Simulation summary

MnGeO3 (space group Pbca); AM05; lattice constant a 5.464 Å; lattice constant b 19.271 Å; lattice constant c 9.310 Å; vs experiment: a = 5.437, b = 19.245, c = 9.228 Å (diffraction, on the paper's own axes)